First-principles data

When ordered GeSe₀.₆Te₀.₄ [R3̄m, No. 166] is calculated with MACE-MPA-0 (machine-learned potential), the volume is 24 Å³/atom. We ran DFT (PBEsol) on cubic RbCdF3 [Pm-3m] and found that its mean electron mass is 0.42 m_e. We ran r2SCAN meta-GGA on ordered Hg₀.₅Zn₀.₅O [R3̄m, No. 166] (-2.4% isotropic strain within the (101̄0) plane) (remark: doubtful: a label or description may not fit the structure that was computed) and found that its hole mass (harmonic mean over directions) is 1.117 m_e, its energy relative to the unstrained cell is 8.928 meV/atom and its mean in-plane stress, positive in tension is -4.642 GPa. When VW₃O₈ [Immm, No. 71] (-3.6% strain along [001], no Poisson relaxation) is calculated with DFT (PBEsol), the net moment is 0.0 μB/atom. We ran HSE12 on Y₂Ni₄In₃ [P3̄m1, No. 164] and found that its calculated band gap is 0.0 eV. When L12 HfPt3 [Pm-3m] is calculated with DFT (PBEsol), the volume is 16 Å³/atom. In experiments on HfPt3 (P63/mmc), the volume is 15.83 Å³/atom (diffraction). We ran SevenNet-0 (machine-learned potential) on Nb₂Pd₃Ag [P4mm, No. 99] and found that its lowest optical phonon at the zone centre (negative if imaginary) is 72.69 cm⁻¹. When α-TiCr₂ (under 8 GPa pressure) is calculated with r2SCAN-L, the density of states within about 0.2 eV of the Fermi level is 0.534 states/eV per atom. When MgNiGa [I4mm, No. 107] (cell parameters taken from MgPdGa) is calculated with r2SCAN meta-GGA, the calculated band gap is 0.0 eV. When PtNi7 [Cmmm] (+2.4% biaxial strain in the (001) plane) is calculated with r2SCAN meta-GGA, the density of states within about 0.2 eV of the Fermi level is 1.262 states/eV per atom, the spin polarisation near the Fermi level is -78.93 % and the largest spin moment on one atom is 0.788 μB. When Pt3Ag5 [P4/mmm] is calculated with PET-MAD-S 1.6 (machine-learned potential), the elastic Debye temperature is 214.0 K. When HfSSe [P6₃mc, No. 186] is calculated with rev-vdW-DF2, the bulk modulus is 36 GPa. We ran r2SCAN meta-GGA on Sc₃ZrAu₂ [P4/mmm, No. 123] and found that its density of states within about 0.2 eV of the Fermi level is 0.791 states/eV per atom. We ran SevenNet-l3i5 (machine-learned potential) on Sc₂NO [R3̄m, No. 166] and found that its energy of formation is -2.5 eV/atom. We ran HSE06 hybrid DFT on AgSbO₂ [R3̄m, No. 166] and found that its volume is 16 Å³/atom. We ran WC on Hf3NbC2Si2 [P-3m1] (P-3m1 order with 17% unlike pairs) (remark: doubtful: it includes the strain energy of another functional's geometry) and found that its energy relative to the P3m1 order is 0.435 meV/atom. When Ge2SSe3 [P-1] is calculated with r2SCAN+D3(BJ), the density of states within about 0.4 eV of the Fermi level is 0.276 states/eV per atom. When BaTiO3 [Amm2] is calculated with GLLB-SC (remark: doubtful), the hole mass (harmonic mean over directions) is 1.786 m_e. We ran SevenNet-l3i5 (machine-learned potential) on MnVRh₂ [P4/mmm, No. 123] (remark: not the ground state; doubtful: it relaxed to a cell whose proportions differ from the given one's by over 8%) and found that its volume is 14 Å³/atom. We ran DFT (PBEsol) on Cr6In6P2N [C2/m] and found that its net moment is 0.3 μB/atom. We ran r2SCAN meta-GGA on LiLa₂AgO₂S₂ [P4̄m2, No. 115] and found that its volume is 18 Å³/atom. When Fe₃Pd₄ [C2/m, No. 12] is calculated with HSE06 hybrid DFT, the calculated band gap is 0.0 eV. When HfPtS₄ [I4₁md, No. 109] is calculated with PET-MAD-S 1.6 (machine-learned potential), the energy of formation is -0.9 eV/atom. When BaTiAs2O8 [C2/m] is calculated with SCAN, the onset of strong absorption (10 per μm) is 3.945 eV, the reflectance at 589 nm is 10.78 %, the refractive index at 589 nm is 1.977, the extinction coefficient at 589 nm is 0.000, the refractive index at 193 nm is 2.171 and the extinction coefficient at 193 nm is 0.737. We ran r2SCAN meta-GGA on rock-salt RbF [Fm-3m] and found that its mean electron mass is 0.47 m_e. When InBi (indium monobismuthide) [P6̄m2, No. 187] (+2% strain along [0001], no Poisson relaxation) is calculated with DFT (PBEsol), the mean Fermi velocity is 9.596 10⁵ m/s, the energy relative to the unstrained cell is 2.585 meV/atom and the uniaxial stress, positive in tension is 1.477 GPa. We ran DFT (PBEsol) on Co₅Pd₂ [C2/m, No. 12] (cell parameters taken from Co₅Ni₂) and found that its density of states within about 0.2 eV of the Fermi level is 0.894 states/eV per atom, its spin polarisation near the Fermi level is -61.84 % and its largest spin moment on one atom is 1.623 μB. When C₈H₅ClN₄ [P1̄, No. 2] is calculated with r2SCAN+D3(BJ)-ATM, the hole mass (harmonic mean over directions) is 2.111 m_e. We ran EAM (force field) on Ti₃Co₅Al₄ [Pmm2, No. 25] (remark: doubtful: it relaxed to a cell whose proportions differ from the given one's by over 8%) and found that its volume is 15 Å³/atom. When TiMo₃W₂PtAl [Pm, No. 6] is calculated with r2SCAN meta-GGA, the density of states within about 0.2 eV of the Fermi level is 0.966 states/eV per atom. We ran r2SCAN meta-GGA on Sr3Al2Cd4 [C2/m] and found that its bulk modulus is 37 GPa. We ran r2SCAN meta-GGA on La₂Pd₃CuGa₄ [P4̄m2, No. 115] (-2.4% strain along [100], no Poisson relaxation) (remark: doubtful) and found that its density of states within about 0.2 eV of the Fermi level is 0.584 states/eV per atom and its energy relative to the unstrained cell is 5.768 meV/atom.